{"compound": "SrCaCu4S4", "space_group": "P-3m1", "method": "HSE06", "calculated smallest direct gap [eV]": 2.31}
{"compound": "Hg₃AsO₄", "space_group": "P2₁/c", "method": "r2SCAN+rVV10", "density ρ [g cm⁻³]": 9.18, "energy relative to competing phases [meV per atom]": -16, "E_coh per atom [eV/atom]": 2.94}
{"compound": "AuTa₅AsN₃", "space_group": "P3m1", "system": "treated as non-magnetic", "method": "r²SCAN", "density ρ [g cm⁻³]": 15.17, "E_coh per atom [eV/atom]": 6.73, "N(EF) [per eV per atom]": 0.24}
{"compound": "ScBC", "space_group": "P6₃/mmc", "method": "rev-vdW-DF2", "density ρ [g cm⁻³]": 4.23, "energy relative to competing phases [meV per atom]": -11, "N(EF) [per eV per atom]": 0.11}
{"compound": "Li2FeAlO4", "space_group": "P2/m", "method": "PET-OMat, quasi-harmonic to first order (on a structure that the potential relaxed and DFT didn't)", "direction-averaged linear CTE at 300 K (MLIP) [ppm/K]": 13.8, "mean linear thermal expansion coefficient from 300 to 1000 K predicted by a machine-learning potential [ppm/K]": 15.8, "thermodynamic Grüneisen parameter at 300 K computed with a machine-learned interatomic potential": 1.40}
{"compound": "MgMn₃Te₄", "space_group": "Fdd2", "method": "r2SCAN+rVV10", "ΔEf [eV/atom]": -0.7}
{"compound": "Bi2Ge2Te5", "space_group": "P3m1", "method": "r²SCAN", "average volume per atom [Å3/atom]": 32}
{"compound": "TlBiF₆", "space_group": "R3̄m", "method": "HSE06", "average volume per atom [Å3/atom]": 19}
{"compound": "RbAgS", "space_group": "Cmcm", "method": "PBE", "ΔEf [eV/atom]": -0.7}
{"compound": "LiCrMoO₄", "space_group": "C2/c", "method": "r2SCAN+U", "ΔEf [eV/atom]": -2.2}
{"compound": "Mg2Cd3S5", "space_group": "I-4m2", "method": "HSE06", "calculated smallest direct gap [eV]": 2.92}
{"compound": "Mg₂B₆O₁₁", "space_group": "C2", "method": "r2SCAN0", "calculated smallest direct gap [eV]": 9.87, "density ρ [g cm⁻³]": 3.29, "energy relative to competing phases [meV per atom]": 40}
{"compound": "Sr₂AlNbN₄", "space_group": "P4mm", "method": "r²SCAN", "density ρ [g cm⁻³]": 4.96, "energy relative to competing phases [meV per atom]": 132, "E_coh per atom [eV/atom]": 5.34}
{"compound": "potassium tetrachlorochromate(II)", "space_group": "Pbam", "method": "PBE", "magnetization M [μ_B/atom]": 0.6}
{"compound": "FeTa₂Se₆", "space_group": "P6₃/mcm", "method": "HSE06", "calculated band gap Eg [eV]": 1.6}
{"compound": "IrSBr5", "space_group": "P-1", "method": "r2SCAN+rVV10", "calculated band gap Eg [eV]": 1.6}
{"compound": "dicalcium cuprate", "space_group": "Immm", "method": "r²SCAN", "density ρ [g cm⁻³]": 4.28, "energy relative to competing phases [meV per atom]": -6, "E_coh per atom [eV/atom]": 5.18, "measured": "density = 4.21 g/cm³ (single crystal, X-ray density)"}
{"compound": "Cs₂NaMnCl₆", "space_group": "I4/mmm", "method": "r2SCAN+rVV10", "calculated band gap Eg [eV]": 0.4}
{"compound": "SbSF", "space_group": "Pmc21", "method": "HSE06", "calculated band gap Eg [eV]": 2.6}
{"compound": "sodium niobium oxide", "space_group": "P4mm", "method": "r2SCAN+U", "average volume per atom [Å3/atom]": 12, "measured": "NaNbO3 (Pbcm): volume = 11.88 Å³/atom (diffraction)"}
{"compound": "Pm₆O₈(O₂)", "space_group": "C2/m", "method": "r²SCAN", "remark": "4f moments left out", "magnetization M [μ_B/atom]": 0.0}
{"compound": "NiVO₃", "space_group": "P1̄", "method": "r2SCAN+rVV10", "ΔEf [eV/atom]": -2.1}
{"compound": "Mg3BeSe4", "space_group": "I-42m", "system": "compare: mixture", "method": "LDA", "volume V calculated within the local density approximation (LDA) [Å3/atom]": 22.79, "E_f (LDA) [eV/atom]": -1.103}
{"compound": "LiZnVO4", "space_group": "Imma", "method": "r²SCAN", "magnetization M [μ_B/atom]": 0.0}
{"compound": "thallium carbodiimide", "space_group": "P1̄", "method": "r2SCAN+rVV10", "magnetization M [μ_B/atom]": 0.0}
{"compound": "Na₂SrTiO₄", "space_group": "I4̄2m", "method": "r²SCAN", "density ρ [g cm⁻³]": 3.62, "energy relative to competing phases [meV per atom]": 57, "E_coh per atom [eV/atom]": 5.21}
{"compound": "Ta₉Re₂Ni₂C₇", "space_group": "I4/mmm", "method": "r²SCAN", "density ρ [g cm⁻³]": 15.07, "energy relative to competing phases [meV per atom]": 17, "E_coh per atom [eV/atom]": 8.05, "N(EF) [per eV per atom]": 0.23}
{"compound": "Sr2LuAsO6", "space_group": "C2/m", "method": "r²SCAN", "ion-clamped dielectric constant (r²SCAN)": 3.89}
{"compound": "ScMg₃", "space_group": "Pm3̄m", "method": "PBEsol", "calculated band gap Eg [eV]": 0.0}
{"compound": "KCoO₂", "space_group": "P4₁2₁2", "method": "r²SCAN", "ΔEf [eV/atom]": -1.4}
{"compound": "bismuth iodide", "space_group": "P3̄m1", "method": "PBE", "ΔEf [eV/atom]": -0.2, "measured": "BiI3 (R-3): formation enthalpy = -151 kJ/mol (298 K)"}
{"compound": "La₅Mn₄Si₄H₆", "space_group": "I4/mmm", "system": "transition: Néel", "method": "PBE disordered spins, mean field", "mean-field estimate of T_N from the spin-disordered state [K]": 551}